First-principles data

r2SCAN run on Ru2Pt (space group P-6m2) finished: average volume per atom = 14.1 Å³/atom
PBEsol run on TaPtGa (space group P63/mmc) finished: average volume per atom = 15.5 Å³/atom
PBEsol run on Ca-Ni-Au compound CaNiAu (space group Imma, orthorhombic) finished: average volume per atom = 17.5 Å³/atom
r2SCAN run on zirconium zinc germanide ZrZnGe₂ (space group P4/nmm, tetragonal) finished: average volume per atom = 17.2 Å³/atom
r2SCAN run on ordered Mg₀.₂Cd₀.₈Se₀.₆S₀.₄ (space group C2, monoclinic) finished: average volume per atom = 26.8 Å³/atom
r2SCAN+D3(BJ)-ATM run on potassium rubidium beryllium phosphide KRb₃BeP₂ (space group R3m, rhombohedral) finished: average volume per atom = 34.5 Å³/atom
PBEsol run on Y₂NS (space group P6₃/mmc, hexagonal) finished: average volume per atom = 17.3 Å³/atom
PBEsol run on AlBN2 (space group P-4m2), at 4 GPa finished: average volume per atom = 7.9 Å³/atom
LDA run on AuCu2In (space group P4/mmm) finished: average volume per atom = 14.5 Å³/atom
PET-MAD-S 1.6 (machine-learned potential) run on VNb₂CN₂ (space group I4/mmm, tetragonal) finished: average volume per atom = 10.5 Å³/atom
HSE06 run on Si₆CSn₅ (space group C2, monoclinic) finished: average volume per atom = 23.2 Å³/atom
GFN1-xTB (tight binding) run on zinc-blende AlAs (space group F-43m), +2% biaxial strain in the (111) plane finished: average volume per atom = 22.3 Å³/atom [expt.: unstrained AlAs (F-43m): volume 22.67 Å³/atom (diffraction)]
PBEsol run on rock-salt cadmium(II) oxide, biaxially strained by -0.75% in the (110) plane finished: average volume per atom = 12.8 Å³/atom [expt.: unstrained CdO (Fm-3m): volume 12.94 Å³/atom (diffraction)]
PBEsol run on Zr4C3O (space group Pm-3m) finished: average volume per atom = 12.5 Å³/atom
PBEsol run on thallium gold iodide TlAuI₂ (space group C2/m, monoclinic), -1% [001] uniaxial strain finished: average volume per atom = 38.9 Å³/atom
PET-MAD-S 1.6 (machine-learned potential) run on Zr₂Ti₂CN (space group Cmmm, orthorhombic) finished: average volume per atom = 14.6 Å³/atom
MACE-MPA-0 (machine-learned potential) run on lutetium scandium boride Lu₃ScB₈ (space group P6/mmm, hexagonal) finished: average volume per atom = 10.8 Å³/atom
LDA run on Ta3IrGa5 (space group P-62m) finished: average volume per atom = 15.2 Å³/atom
PBEsol run on InBN₂ (space group P4̄m2, tetragonal), +1.5% [001] uniaxial strain finished: average volume per atom = 9.9 Å³/atom
PBEsol run on magnesium telluride (space group P4₂/mnm, tetragonal), at 1 gigapascals finished: average volume per atom = 33.8 Å³/atom [expt.: MgTe (P63mc) at ambient pressure: volume 32.42 Å³/atom (diffraction)]
r2SCAN+D3(BJ) run on AlInO2Cl2 (space group Pmm2) finished: average volume per atom = 17.0 Å³/atom
PBEsol run on Sc-Hf-Cu compound Sc₂HfCu (space group P4/mmm, tetragonal) finished: average volume per atom = 19.3 Å³/atom
HSE06 run on Ti-Nb-V compound TiNbV₄ (space group F4̄3m, cubic) finished: average volume per atom = 14.6 Å³/atom
PBEsol run on ordered In₀.₇₅Ga₀.₂₅Te (space group Cmcm, orthorhombic) finished: average volume per atom = 29.7 Å³/atom